Calculated properties

* NaI (Fm3̄m, #225): rVV10 E_form -1.30 eV atom⁻¹ [experiment: formation enthalpy = -287.8 kJ/mol, or -1.491 eV/atom (298 K)]
* EuIr2Si2 (I4/mmm): B3LYP Debye characteristic temperature 347 K [experiment: Debye temperature = 270 K (single crystal, calorimetric, low-temperature specific heat)]
* Ni₃Sn₄ (C2/m, #12): r²SCAN E_form -0.17 eV atom⁻¹ [experiment: formation enthalpy = -168 kJ/mol (298 K)]
* CaWO4 (I41/a): BEEF-vdW B_0 68 GPa [experiment: bulk modulus = 78 GPa]
* Cr₃Ir (Pm3̄n, #223): r²SCAN local spin moment on Cr 2.04 Bohr magnetons
* orthorhombic CaZrO₃: HSE06+D3 E_form -3.52 eV atom⁻¹ [experiment: formation enthalpy = -1765.2 kJ/mol (298 K)]
* α-AlH₃: HSEsol computed energy gap 3.62 eV [experiment: optical gap = 3.72 eV (powder, UV-vis diffuse reflectance absorption edge)]
* CrBr3 (R-3): r2SCAN0 (remark: without LO-TO splitting) maximum zone-center phonon frequency (no LO-TO splitting) 317 cm-1 [experiment: highest zone-centre phonon = 278 cm⁻¹ (rhombohedral BiI3 type, single crystal, Raman spectroscopy)]
* Ba₃V₄O₁₃ (C2/c, #15): LDA ε(0) 9.9 [experiment: static permittivity = 9.6 (polycrystal, microwave dielectric measurement)]
* alpha-CaB₄O₇: r2SCAN0 computed minimum direct band gap 8.73 eV
* rock salt NaCl: BEEF-vdW B_0 24 GPa [experiment: bulk modulus = 26.6 GPa (4.2 K)]
* M'-YTaO₄ (P2/c, #13): r2SCAN+rVV10 cell volume per atom 12.1 Å³ per atom [experiment: volume = 12.22 Å³/atom (diffraction)]
* half-Heusler ZrCoSb: r2SCAN+D3 computed minimum direct band gap 1.99 eV
* Tl₂Hg₃Se₄ (C2/c, #15): r2SCAN+rVV10 computed energy gap 1.35 eV [experiment: optical gap = 1.57 eV (at an unstated temperature)]
* Re2C (P63/mmc): r2SCAN+D3 B_0 434 GPa [experiment: bulk modulus = 405 GPa (powder XRD under compression)]
* TaNi₃ (P2₁/m, #11): vdW-DF2 local spin moment on Ni 0.00 Bohr magnetons
* rock-salt TiN (Fm-3m): r2SCAN+D3 net spin moment 0.00 μB/atom
* zinc-blende GaN (F-43m): optB86b-vdW TO phonon wavenumber at the Brillouin zone centre 529 cm-1 [experiment: zone-centre TO phonon = 558 cm⁻¹ (zincblende, 300 K, Raman scattering)]
* pyrite-type SiAs2 (Pa-3): MS2 cell volume per atom 17.7 Å³ per atom [experiment: volume = 18.21 Å³/atom (diffraction)]
* CsLiSO₄ (Pnma, #62): HSEsol computed minimum direct band gap 7.09 eV
* hcp Ho (P6₃/mmc, #194): r2SCAN+rVV10 lattice constant a 3.554 Å, c-axis lattice parameter 5.679 Å [experiment: a = 3.578 Å (hcp)]
* cementite (Fe3C) (Pnma): GGA-PBEsol lattice constant a 4.934 Å, lattice parameter b 6.681 Å, c-axis lattice parameter 4.369 Å [experiment: a = 5.09 Å (oP16, on the paper's own axes)]
* tetragonal zircon BiVO4 (I41/amd): r2SCAN, Reuss's bound, as under hydrostatic pressure B_0 121 GPa [experiment: BiVO4 (C2/c): bulk modulus = 150 GPa]
* FeSi-type OsSi (P213), on the r2SCAN structure: LC-ωPBE computed minimum direct band gap 5.77 eV [experiment: band gap = 0.34 eV (cubic FeSi type, 300 K)]